Crystal  Space group  System  experiment  Method  Remark  Result
Mg2Cd4ZnSe7  R3m  +2% uniaxial strain along [0001]  -  GGA-PBEsol  -  mean transverse strain ε_trans -0.603 %
Cd7S5Se2  #119  -  -  GGA-PBEsol  -  average volume per atom 25.7 Å³ per atom
TiZr2SiO8  #65  uniaxial strain ∥ [100]: -3%, transverse dimensions constant  -  GGA-PBE  -  average nearest-neighbour interatomic distance 1.872 angstrom; minimum first-shell distance around Si 1.764 angstrom; distance from Si to its farthest first-shell neighbor 1.863 angstrom
Mg2SSe  #115  ε_biax = -1% in the (001) plane  -  GGA-PBEsol  -  computed minimum direct band gap 2.699 eV
TiZrHf2O8  #3  -  -  SCAN  doubtful: it includes the strain energy of another functional's geometry  E_form -3.73 eV per atom
FeCuCl4  #65  -  -  GGA-PBEsol  -  mean density of states in a window of roughly ±0.2 eV centred on EF 0.689 states/eV per atom; spin polarisation near the Fermi level -7.04 %; largest atomic spin magnetic moment 3.560 μ_B
Al3Ga3NAs5  #6  uniaxial [001] strain of +1.2%  -  GGA-PBEsol  -  unit-cell parameter a 5.350 angstrom; lattice constant b 3.850 angstrom; lattice constant c 11.87 angstrom; ρ_calc 4.611 g/cm^3; average nearest-neighbour interatomic distance 2.275 angstrom; minimum first-shell distance around Al 1.925 angstrom
Au (gold)  -  -  volume 16.88 Å³/atom (293 K, diffraction)  GGA-PBEsol  -  average volume per atom 17.3 Å³ per atom
HgSnSe2  R-3m  -  -  PET-OMat-S (machine-learned potential)  -  average volume per atom 26.0 Å³ per atom
Ge2Sb2S5  #8  ε_biax = -2% in the (001) plane  -  GGA-PBEsol  -  strain energy Es 8.136 meV per atom; average in-plane stress (σxx + σyy)/2 (tensile > 0) -2.829 GPa
SnCSi2O8  P3m1  -  -  GGA-PBE  -  CBM effective mass 0.76 m_0
VHf2CN2  #71  -  -  GGA-PBE  doubtful  distance from N to its farthest first-shell neighbor 2.270 angstrom
rutile tin dioxide  -  -  electronic permittivity 3.9 (rutile), refractive index 2 (rutile, approximate)  GGA-PBE  doubtful  average electronic part of the relative permittivity 4.825; isotropically averaged refractive index n(λ → ∞) 2.197
Pb6O  P-31c  -3% biaxial strain in the (0001) plane  -  PW91  -  mean density of states in a window of roughly ±0.4 eV centred on EF 0.426 states/eV per atom
GaLiAsCl  #24  ε_biax = +1% in the (010) plane  -  GGA-PBE  without LO-TO splitting  highest optical phonon frequency at Γ 316 1/cm
ilmenite-type MnGeO3  R-3  +2.4% biaxial strain in the (0001) plane  -  GGA-PBE  -  computed minimum direct band gap 0.928 eV
FeB-type titanium monosilicide  #62  uniaxial [001] strain of +1%  TiSi (Pnma): a = 6.55, b = 3.64, c = 4.99 Å (published cell of synthetic TiSi, on the paper's own axes); unstrained TiSi (orthorhombic, Pnma): density 4.34 g/cm³ (printed as specific gravity)  r²SCAN  -  unit-cell parameter a 6.493 angstrom; lattice constant b 3.628 angstrom; lattice constant c 5.041 angstrom; ρ_calc 4.249 g/cm^3; average nearest-neighbour interatomic distance 2.483 angstrom; minimum first-shell distance around Si 2.393 angstrom
Fe4GeSi3  #146  -  -  DFT-LDA  -  unit-cell parameter a 6.239 angstrom; lattice constant c 7.706 angstrom; ρ_calc 7.292 g/cm^3; average nearest-neighbour interatomic distance 2.270 angstrom
MgS  P63mc  -2.4% biaxial strain in the (0001) plane  -  HSE06@PBE  -  computed minimum direct band gap 4.704 eV
CdPbSe2  #156  -  -  PET-OMAD-S (machine-learned potential)  -  C11 47.31 GPa; C12 28.99 GPa; C13 30.68 GPa; C33 60.24 GPa; C44 -15.82 GPa
zincblende magnesium telluride  -  -  -  PET-OMAD-S (machine-learned potential)  -  speed of sound (longitudinal, polycrystalline) 3.719 km/s; vt (polycrystal) 1.542 km/s; ΘD (elastic) 161.3 K
CuCo  #187  -  -  GGA-PBEsol  -  unit-cell parameter a 2.467 angstrom; lattice constant c 4.179 angstrom; ρ_calc 9.237 g/cm^3; average nearest-neighbour interatomic distance 2.467 angstrom
In2Cu  #225  same cell size and shape as AuIn2  -  r²SCAN  without LO-TO splitting  highest optical phonon frequency at Γ 110 1/cm
Ge5SiC2  #160  -  -  GFN1-xTB (tight binding)  -  computed E_gap 0.00 eV
CuAu-I ordered InGaAs2  P-4m2  +1.5% biaxial strain in the (001) plane  -  vdW-DF-C09  without LO-TO splitting  highest optical phonon frequency at Γ 229 1/cm
TaRuBa2O6  #225  uniaxial [001] strain of +1%  -  GGA-PBEsol  -  mean density of states in a window of roughly ±0.2 eV centred on EF 0.353 states/eV per atom; spin polarisation near the Fermi level -75.27 %; largest atomic spin magnetic moment 0.735 μ_B; strain energy Es 1.022 meV per atom; tension-positive uniaxial stress 2.838 GPa
WN2 (tungsten dinitride)  #187  uniaxial [1-100] strain of -1%  unstrained WN2 (R-3m): volume 13.18 Å³/atom (diffraction)  GGA-PBE  -  average volume per atom 9.6 Å³ per atom
melonite (nickel ditelluride)  -  -  formation enthalpy -21 kcal/mol (298 K)  DFT-LDA  doubtful: it includes the strain energy of another functional's geometry  E_form -0.21 eV per atom
InAuNi  #156  -  -  SevenNet-0 (machine-learned potential)  -  E_form -0.07 eV per atom
RuTiHf2N4  #47  -  -  GGA-PBE  -  average volume per atom 10.8 Å³ per atom
Al3CuCo2W2  #47  at 12 GPa  -  r²SCAN  -  mean density of states in a window of roughly ±0.2 eV centred on EF 0.685 states/eV per atom
cubic cesium germanium chloride  -  -  -  GGA-PBEsol  -  average volume per atom 28.1 Å³ per atom